Calculated properties

DFT-HSE06 run on LiCrO2 (Cmcm) finished: calculated VBM–CBM gap = 4.79 eV
DFT-r2SCAN run on wurtzite-kesterite CZSiS, +2% [100] uniaxial strain, lateral dimensions fixed finished: calculated VBM–CBM gap = 1.98 eV [experiment: unstrained Cu2ZnSiS4 (orthorhombic, wurtzite-derived, Pmn21): band gap 3.25 eV]
OFR2 run on Ti1 W3 (Pm-3n) finished: calculated VBM–CBM gap = 0.00 eV
HSEsol run on Ba3 Ni1 O4 (R-3c), uniaxially strained by -2.4% along [11-20] finished: calculated VBM–CBM gap = 3.37 eV
evGW0@r2SCAN run on Cl1 In1 S2 Sr1 (C2/m) finished: calculated VBM–CBM gap = 3.47 eV
DD-RSH-CAM run on SnSeS4 (P2/m) finished: calculated VBM–CBM gap = 1.61 eV
rVV10 run on B4 C1 Cl6 O1 (R3m), under 1.5 GPa finished: calculated VBM–CBM gap = 3.87 eV
DFT-HSE06 run on wurtzite beryllium sulphide, -1% isotropic strain within the (0001) plane finished: calculated VBM–CBM gap = 4.54 eV [experiment: unstrained BeS (F-43m): band gap 5.5 eV]
DFT-HSE06 run on F5 Ga1 In2 (I4mm), +2% [110] uniaxial strain, lateral dimensions fixed finished: calculated VBM–CBM gap = 3.46 eV
DFT-HSE06 run on In2SbTe (P4/mmm), on the lattice of Sc2SbTe finished: calculated VBM–CBM gap = 0.00 eV
DFT-r2SCAN run on In1 Se3 Y1 (Pnma) finished: calculated VBM–CBM gap = 1.35 eV
DFT (LDA) run on As2 Ga4 N1 P1 (R3m) finished: calculated VBM–CBM gap = 0.00 eV
DFT-HSE06 run on Cu3N (Pm-3m) finished: calculated VBM–CBM gap = 0.97 eV [experiment: optical gap 1.92 eV (anti-ReO3, UV-vis absorption)]
DFT-HSE06 run on Mo2Zn (P-3m1) finished: calculated VBM–CBM gap = 0.00 eV
DFT-HSE06 run on Ca5 Nb1 O6 (C2/m), uniaxially strained by +1.2% along [100] finished: calculated VBM–CBM gap = 0.00 eV
HSE06+D3(BJ) run on Bi1 F12 Mg1 Sb1 (P1) finished: calculated VBM–CBM gap = 5.25 eV
r2SCANh run on Cd2SiS4 (I-42m), +3% uniaxial strain along [100], other dimensions held finished: calculated VBM–CBM gap = 3.07 eV
DFT-PBEsol run on Ba2 Ca1 Na3 P2 Sb1 (Amm2) finished: calculated VBM–CBM gap = 0.92 eV
PBEsol+D3(BJ) run on Al2 Ga3 P4 Sb1 (R3m) (remark: doubtful: the gap is so narrow that the bands may be crossed or inverted) finished: calculated VBM–CBM gap = 0.06 eV
mTASK run on As3 Sc1 Se4 Te2 (Cm) finished: calculated VBM–CBM gap = 1.03 eV
DFT-HSE06 run on Pb4 S3 Se2 Sn1 (Imm2), -2% isotropic strain within the (100) plane finished: calculated VBM–CBM gap = 0.25 eV
rev-vdW-DF2 run on elemental nitrogen (Immm), under 3 GPa finished: calculated VBM–CBM gap = 6.28 eV [experiment: N2 (Pa-3): optical gap 8.5 eV (film, 6 K, VUV absorption)]
r2SCAN+D3(BJ)-ATM run on scheelite lutetium vanadate finished: calculated VBM–CBM gap = 2.94 eV [experiment: LuVO4 (I41/amd): band gap 3.87 eV (luminescence excitation spectra)]
DFT-PBEsol run on half-Heusler NbIrSn, +1.6% isotropic strain within the (001) plane finished: calculated VBM–CBM gap = 0.51 eV
DFT-HSE06 run on B1 Ni1 Rh2 Y1 (P4/mmm) finished: calculated VBM–CBM gap = 0.00 eV
DFT-PBEsol run on manganese(II) selenide (I-4m2) finished: calculated VBM–CBM gap = 1.00 eV [experiment: MnSe (NaCl type, Fm-3m): band gap 2.5 eV]
B3PW91 run on Ba1 Pb1 Te2 (R-3m), using the BaCaTe2 cell parameters finished: calculated VBM–CBM gap = 2.63 eV
DFT-HSE06 run on Ba1 Ga1 Si1 Sr1 Zn2 (P3m1) finished: calculated VBM–CBM gap = 0.00 eV
DFT-HSE06 run on Cu4 Pd1 Sb1 (F-43m), applied [001]–[110] shear of +3.38% finished: calculated VBM–CBM gap = 0.00 eV
MS-PBEl run on Cd2 Hg2 S5 Zn1 (Imm2) (remark: doubtful: the cell isn't fully relaxed) finished: calculated VBM–CBM gap = 0.65 eV
DFT-HSE06 run on LaNiCuGa (R3m), -3% uniaxial strain along [1-100] finished: calculated VBM–CBM gap = 0.00 eV
DFT-HSE06 run on K6OTe2 (P-3m1) finished: calculated VBM–CBM gap = 2.58 eV